IrMn (P4/mmm), +0.5% biaxial strain in the (001) plane / DFT-r2SCAN / V/N: 13.8 A^3/atom [observed: unstrained IrMn (P4/mmm): volume = 13.53 Å³/atom (diffraction)]
tetragonal PoCl<sub>2</sub> (P4/mmm, No. 123), relaxed from Pmmm / DFT (LDA) / V/N: 27.2 A^3/atom [observed: PoCl2 (Pmmm): volume = 23.77 Å³/atom (diffraction)]